When OsSi in Pm-3m is calculated with MS2, the enthalpy of formation is -0.25 eV atom⁻¹. As measured, OsSi (P213) has a formation enthalpy of -65.2 kJ/mol (298 K).

We ran PBEsol on VNbTi2N4 in Cmmm, no. 65 and found that its enthalpy of formation is -1.54 eV atom⁻¹.

When WMo in P4/nmm is calculated with PET-OMat-S (machine-learned potential), the enthalpy of formation is -0.01 eV atom⁻¹.

When YB6 in Pm-3m is calculated with r2SCAN, the enthalpy of formation is -0.47 eV atom⁻¹.

We ran PBEsol on SnAgNi2 in Fm-3m, no. 225 and found that its enthalpy of formation is -0.09 eV atom⁻¹.

When wurtzite silicon carbide (initialized in the wurtzite phase) is calculated with PET-OMAD-S (machine-learned potential), the enthalpy of formation is -0.27 eV atom⁻¹. When SiC (F-43m) is measured, the formation enthalpy is -0.379 eV per atom (give or take 0.033, at 298 K).

We ran r2SCAN on L10 NiCu in P4/mmm and found that its enthalpy of formation is 0.08 eV atom⁻¹.

When ZrTa2C3 in I4/mmm, no. 139 is calculated with PET-OMAD-S (machine-learned potential), the enthalpy of formation is -0.80 eV atom⁻¹.

When AlGaSb2 in R3m, no. 160 is calculated with PET-OMAD-S (machine-learned potential), the enthalpy of formation is -0.12 eV atom⁻¹.

We ran PBE on Al2CuNi in P4/mmm, no. 123 and found that its enthalpy of formation is -0.44 eV atom⁻¹.

When V3HfN4 in P4/mmm, no. 123 is calculated with SevenNet-0 (machine-learned potential), the enthalpy of formation is -1.16 eV atom⁻¹.

We ran PBEsol on NiYBC in P4/nmm, no. 129 and found that its enthalpy of formation is -0.57 eV atom⁻¹.

When Ti2Ni in P-3m1, no. 164 is calculated with PBEsol, the enthalpy of formation is -0.09 eV atom⁻¹. In experiments on Ti2Ni (Fd-3m), the formation enthalpy is -83.68 kJ/mol (298 K).

When InScN2 in P-4m2, no. 115 is calculated with optB88-vdW (remark: doubtful: it includes the strain energy of another functional's geometry), the enthalpy of formation is -0.92 eV atom⁻¹.

When MoVN2 in Imm2, no. 44 is calculated with PET-MAD-S 1.6 (machine-learned potential), the enthalpy of formation is -0.96 eV atom⁻¹.

We ran SevenNet-l3i5 (machine-learned potential) on Au2NaSb in Fm-3m, no. 225 and found that its enthalpy of formation is -0.21 eV atom⁻¹.